DFT results

MgLaPt intermetallic (P4/nmm) | MACE-MPA-0 (machine-learned potential) | frequency of the lowest Γ-point optical mode (negative values denote imaginary frequencies) 55.43 cm-1
Ta₆WPt intermetallic (I4/mmm) | PBEsol | formation enthalpy -0.20 eV atom⁻¹
LaRu₂Al₂ intermetallic (I4/mmm), at the lattice parameters of LaRu₂Ga₂ | r2SCAN | average nearest-neighbor distance 2.599 Å | mean bond length between the Al site and its 5 nearest neighbours 2.503 Å
Ga₅Al₂As₄Sb₃ (R3m), -0.5% equibiaxial strain in (101̄0) | HSE06 | V/N 25.3 A^3/atom
Ta₂Ru intermetallic (I4/mmm) | BEEF-vdW | basal-plane ρλ 7.077 10⁻¹⁶ Ω m² | ρλ along the c-axis 11.60 10⁻¹⁶ Ω m²
Zn₂SnO₄ (zinc tin oxide) (I4̄2m) | GAM | calculated band-gap energy 1.43 eV
CaPdO₃ (calcium palladium oxide) (Cmcm) | DD-r²SCANH | calculated E_g (direct) 2.097 eV
Ti3N (R-3c) | r2SCAN | frequency of the lowest Γ-point optical mode (negative values denote imaginary frequencies) 157.4 cm-1
IrNi₂InB (iridium nickel indium boride) (P4/mmm) | r2SCAN | V/N 12.6 A^3/atom
Li2AuGa (F-43m) | optB88-vdW | calculated band-gap energy 0.00 eV
MnFe₂Co₃ intermetallic (P4/mmm), +1.2% equibiaxial strain in (110) | r²SCAN+rVV10 | magnetic moment per atom 2.34 μB per atom
Sr₂MnTeO₆ (I4/m) | r2SCAN (remark: not the ground state) | maximum atom-resolved spin moment 4.309 Bohr magnetons
Ta₂Ti₃Mn intermetallic (R3̄m) | PBEsol | frequency of the lowest Γ-point optical mode (negative values denote imaginary frequencies) 115.9 cm-1
CaGeTe₂ (C2/m) | AFQMC | E_coh 3.523 eV atom⁻¹
Re5Ga (Cmmm) | PBEsol | DOS near E_F (about ±0.2 eV) 0.964 states/eV per atom
Ta₂Si (tantalum silicide) (P3̄m1) | HSE06 | V/N 17.5 A^3/atom
SnPtS₂Se₂ (P3̄m1), +2% equibiaxial strain in (0001) | r²SCAN+D3(BJ) | frequency of the lowest Γ-point optical mode (negative values denote imaginary frequencies) 28.55 cm-1
Zr₃C₂Si (P6₃/mmc) | HSE03 | calculated band-gap energy 0.00 eV
ordered Si₀.₅Ge₀.₁Sn₀.₄ (I4̄m2), P = 4 GPa | r2SCAN (remark: without LO-TO splitting) | maximum zone-center phonon frequency (no LO-TO splitting) 388 cm-1
SrZn₅ intermetallic (P6/mmm) | PET-OMat-S (machine-learned potential) | V/N 19.1 A^3/atom [expt.: SrZn5 (Pnma): volume = 19.59 Å³/atom (diffraction)]
MgPb2HgTe4 (Pm) | r2SCAN | volumetric mass density 6.545 g cm⁻³ | average nearest-neighbor distance 2.886 Å | cell parameter a 7.795 Å | b-axis length 4.521 Å | cell parameter along the c axis 8.676 Å | cell angle beta (conventional cell) 107.4 deg
CsAlSeS (Ama2) | r2SCAN | longest Cs bond length in the first coordination shell 4.365 Å
ZrPd₃Au₂ intermetallic (Cmmm), +2% equibiaxial strain in (001) | HSE06 | V/N 16.8 A^3/atom
SrRu₂O₆ (strontium ruthenium oxide) (P3̄1m), -3% equibiaxial strain in (0001) | r2SCAN | V/N 13.4 A^3/atom